When Nb2NiAl3 in R-3m is calculated with N12, the ΔH_f is -0.54 eV/atom.
We ran MS-PBEl on BaMnS2O8 in R-3 and found that its theoretical bandgap energy is 3.94 eV.
When C2ZnN2 in I-42d (pressurized to 4 GPa) is calculated with HSE06+D3, the volume strain ε_V is -29.57 %.
When Ba2GdSbO6 double perovskite is calculated with DD-r2SCANH, the magnetic moment per atom is 0.70 μB/atom.
We ran r2SCAN+D3(BJ) on Hf3SSe3Te2 in Cm ((100) in-plane biaxial strain of +1.6%) and found that its strain energy is 2.510 meV/atom and its average of the two in-plane principal stresses (tension taken as positive) is 0.964 GPa.
We ran GGA-PBEsol on rock-salt GaTe in Fm-3m (+1.5% uniaxial strain along [001]) and found that its theoretical bandgap energy is 0.00 eV. As measured, unstrained GaTe (layered, C2/m) has a band gap of 1.8 eV (0 K).
When zinc-blende cadmium telluride in F-43m is calculated with GW (G₀W₀@PBE), the theoretical minimum direct band gap is 1.352 eV. Measurements on it find a band gap of 1.44 eV (cubic, direct).
We ran SCAN on BaSrCaFeO6 in F-43m and found that its magnetic moment per atom is 0.40 μB/atom.
When TiS2O6 in P-3m1 (on the lattice of ZrS2O6) is calculated with r2SCAN+D3(BJ), the average nearest-neighbor distance is 1.584 Å and the avg. NN distance at the Ti site (6 neighbors) is 1.977 Å.
When CaRuFeP2 in I-4m2 (lattice parameters set to SrRuFeP2 values) is calculated with HSE, the theoretical bandgap energy is 0.00 eV.
We ran SevenNet-l3i5 (machine-learned potential) on MnRu2PdCo2 in P4mm (remark: not the ground state; without LO-TO splitting) and found that its top zone-centre optical mode is 380 1/cm.
We ran LDA on TaRu4Al3 in P4/mmm and found that its volume is 13.5 Å³/atom.
We ran PET-MAD-S 1.6 (machine-learned potential) on BeAg2TiTe4 in Ama2 and found that its arithmetic mean of the Voigt and Reuss shear moduli is 11.40 GPa, its isotropic Young's modulus in the Voigt–Reuss–Hill (VRH) scheme is 31.62 GPa, its VRH Poisson's ratio is 0.387, its polycrystalline longitudinal sound velocity is 3.326 km s⁻¹, its transverse sound velocity v_t of the polycrystalline aggregate is 1.429 km s⁻¹ and its Debye temperature from elastic constants is 156.3 K.
When ZrNb3Os in R3m is calculated with HSE, the theoretical bandgap energy is 0.00 eV.
We ran LDA on CS2 (carbon disulfide) in P42/mnm (remark: doubtful) and found that its electron effective mass is 1.68 m_e.
We ran EAM (force field) on Zr2Ag in Cmmm and found that its volume is 21.4 Å³/atom. Measurements on Zr2Ag (I4/mmm) find a volume of 21.08 Å³/atom (diffraction).
We ran GGA-PBEsol on K2NaFeBr6 in Fm-3m (remark: not the ground state; doubtful) and found that its hole effective mass (harmonic mean over directions) is 1.326 m_e.
When FrKGaAgCl6 in F-43m is calculated with r²SCAN, the median ħω of optical transitions is 9.291 eV.
We ran r2SCANh on Cs2NaScCl6 (cesium sodium scandium chloride) in P4/mmm (P4/mmm ordered phase, 33% dissimilar pairs) (remark: doubtful: it includes the strain energy of another functional's geometry) and found that its ΔE relative to the Fm-3m configuration is 98.67 meV/atom.
We ran r²SCAN on Hg2ZnSe3 in P-3m1 and found that its average DOS within approximately ±0.2 eV of the Fermi level is 0.431 states/eV per atom.
We ran MN15-L on PtPd4Zn5 in P4/mmm and found that its average DOS within approximately ±0.2 eV of the Fermi level is 0.301 states/eV per atom.
We ran TM on Cs6AgAuO2 in P-6m2 and found that its ΔH_f is -0.63 eV/atom.
We ran WC on TiAu2Ga in P4/mmm (remark: doubtful: it includes the strain energy of another functional's geometry) and found that its ΔH_f is -0.33 eV/atom.
When Pb4Sn3S2Te5 in Cm is calculated with GGA-PBEsol, the ΔH_f is -0.37 eV/atom.